Calculated properties

Formula  Symmetry  System  Theory  Remark  Result  measured
Al2NP  R-3m  neutral nitrogen-site vacancy, relative to the pure elements, supercell of 28 atoms  DFT-PBEsol  -  E_f 3.7 eV  -
ordered W0.5Mo0.5Si2  Cmmm  -  AM05  doubtful  average DOS within approximately ±0.2 eV of the Fermi level 0.086 states/eV per atom  -
Au2WS4  P-42m  freestanding sheet, 2L  HSE06@PBE  -  E_vac − E_VBM 5.5 eV  -
MoPBr  -  sheet  DFT (LDA)  doubtful  E_vac − E_VBM 3.7 eV  -
Bi3SbSeTe5  Pm  -  PBE+D3(BJ)  -  lattice parameter a 7.473 angstrom; cell parameter along the b axis 4.311 angstrom; c 10.31 angstrom; density ρ 7.550 g cm⁻³; mean nearest-neighbor separation 3.012 angstrom; β (conventional cell) 104.0 °  -
Au2P3  C2/m  -  PBE+D3  doubtful: it includes the strain energy of another functional's geometry  heat of formation -0.1 eV per atom  formation enthalpy -97.5 kJ/mol (one of two discordant reported values)
In6N5P  P3m1  indium-site tin (site 1 of 6), x_Sn = 16.7%  DFT-PBEsol  doubtful  average DOS within approximately ±0.4 eV of the Fermi level 0.184 states/eV per atom  -
Ge7Si3  Imm2  -  PBE0@PBE  -  calculated electronic band gap 1.5 eV  -
Zn5S3SeTe  Imm2  (100) facet, thickness t = 8.0 Å  DFT-PBE  -  mean nearest-neighbor separation 2.359 angstrom; height difference between the highest and lowest nuclei in the film 6.949 angstrom; minimum atomic pair distance r_min 2.295 angstrom  -
NiCu4  C2/m  (001) facet, thickness t = 5.4 Å  r²SCAN+rVV10  doubtful: it includes the strain energy of another functional's geometry  specific surface energy 2.1 J m-2  -
ZrO2  -  (010)-cut slab, thickness of about 10 Å, with substitution of the outermost O by Se  AM05  -  E_vac − E_VBM 6.4 eV  -
rock-salt HfC  Fm-3m  (001) surface, 4.7 Å film  WC  doubtful: it includes the strain energy of another functional's geometry  specific surface energy 2.1 J m-2  HfC (phase not stated): mean surface energy 1.825 J/m² (1773 K, multiphase equilibrium)
ThCr2Si2-type BaPd2As2  I4/mmm  (100) surface, 6.7 Å film  PET-OMAD-S (machine-learned potential)  -  specific surface energy 0.7 J m-2  -
MnP-type NiGe  -  -  DFT-PBEsol  -  lattice parameter a 5.323 angstrom; cell parameter along the b axis 3.426 angstrom; c 5.741 angstrom; density ρ 8.330 g cm⁻³; mean nearest-neighbor separation 2.323 angstrom; minimum atomic pair distance r_min 2.323 angstrom  a = 5.381, b = 3.428, c = 5.811 Å (diffraction, on the paper's own axes)
diamond cubic Si  Fd-3m  (111) surface, 9.5 Å film, hydrogen-capped  DFT-PBEsol  -  E_vac − E_VBM 4.8 eV  -
Pt2Si  I4/mmm  neutral Pt-on-Si antisite, 24-atom cell, Pt-rich  PET-MAD-S 1.6 (machine-learned potential)  doubtful  E_f 1.6 eV  -